First-principles data

chalcopyrite LiGaTe2 [I-42d]; hybrid DFT (HSE06); computed direct gap E$_g$^dir: 2.58 eV; computed energy gap including spin-orbit interaction: 2.22 eV; calculated density: 4.58 g/cm^3; decomposition energy ΔE$_d$ (compound minus competing phases): -36 meV atom⁻¹; vs experiment: band gap = 2.41 eV (chalcopyrite, single crystal, 298 K), band gap = 2.31 eV (chalcopyrite)
beta-Li$_3$PO$_4$ [Pmn2$_1$]; QSGW with the vertex; bandgap E$_g$ (QSGW + vertex): 10.78 eV; E$_g$^dir (QSGW + vertex): 10.91 eV; vs experiment: Li3PO4 (Pnma): optical gap = 8.16 eV (single crystal, 293 K, optical absorption edge at K = 100 cm-1), optical gap = 8.37 eV (single crystal, 78 K, optical absorption edge at K = 100 cm-1)